Simulation summary

Within r2SCAN+rVV10 with HSE06 band edges, a native Se interstitial in zinc-blende CdSe [F4̄3m, no. 216] is found to have a transition level above valence band (+1/0) of 0.41 eV and a transition level below conduction band (+1/0) of 1.11 eV. Within HSE06 hybrid DFT, a complex of substitutional As and substitutional Te in diamond cubic Si [Fd3̄m, no. 227] is found to have a binding energy (positive if they attract) (Fermi level at the valence band's top) of -0.95 eV, a binding energy (positive if they attract) (Fermi level at mid-gap) of 0.12 eV, a binding energy (positive if they attract) (Fermi level at the conduction band's bottom) of 0.72 eV and a binding energy (positive if they attract) (between neutral defects) of 0.72 eV. Within r2SCAN with HSE06 band edges, Bi on Ca's site in CaBi2O4 [C2/m] (remark: further charges may be stable) is found to have a transition level above valence band (+3/+1) of 1.12 eV and a transition level below conduction band (+3/+1) of 1.80 eV. A Mg atom occupying an Al lattice site in α-Li₃AlF₆ was studied in HSE06 hybrid DFT (remark: further charges may be stable), where its transition level above valence band (0/-1) equals 1.11 eV and its transition level below conduction band (0/-1) equals 9.59 eV. Ba3V4O13 [C2/c] was studied in r2SCAN meta-GGA, where its volume equals 16.9 Å³ per atom. Experimentally, Ba3V4O13 (C2/c) has a volume of 16.68 Å³/atom (diffraction). A neutral O vacancy defect in ZnV₃O₈ [Iba2, no. 45] (site 8c at 0.22 0.42 0.35, O-rich) was studied in r2SCAN+U, where its formation energy equals 3.09 eV. The (010) surface of MgRuO4 [P2/c] (ending in 4 O over 2 Ru) was studied in r2SCAN meta-GGA, where its moment within spheres of topmost atoms (Ru) equals 0.51 μB. A statistically disordered mixed crystal of Lu₀.₇₅Y₁.₂₅O₃ [Ia3̄, no. 206] was studied in r2SCAN meta-GGA, where its formation energy equals -3.86 eV per atom. The (001) surface of CsCd4As3 [P4/mmm] (ending in half a plane of Cs over As) was studied in r2SCAN+rVV10, where its surface energy equals 0.34 J/m². I on Te's site in Cu2ZrTe3 [C2/m] (site 4i at 0.42 0 0.64) was studied in HSE06 hybrid DFT, where its transition level above valence band (+1/0) equals 0.24 eV and its transition level below conduction band (+1/0) equals 0.06 eV. A P atom occupying an Al lattice site in wurtzite AlN [P6₃mc, no. 186] was studied in HSE06 hybrid DFT, where its transition level above valence band (+2/0) equals 4.03 eV, its transition level below conduction band (+2/0) equals 1.57 eV, its transition level above valence band (0/-2) equals 4.75 eV, its transition level below conduction band (0/-2) equals 0.85 eV, its transition level above valence band (-2/-4) equals 5.57 eV and its transition level below conduction band (-2/-4) equals 0.03 eV. Within r2SCAN meta-GGA, the (100) surface of EuPdCd [Pnma, no. 62] (Eu termination above Cd) is found to have a tensile surface stress averaged over directions of 0.9 N/m.